Calculated properties

CrMnB8 [C2/m]
functional: MACE-MPA-0 (machine-learned potential)
average volume per atom: 7 A^3/atom

rutile GeO2
functional: PBE
average volume per atom: 10 A^3/atom
observed: volume 9.20 Å³/atom (diffraction)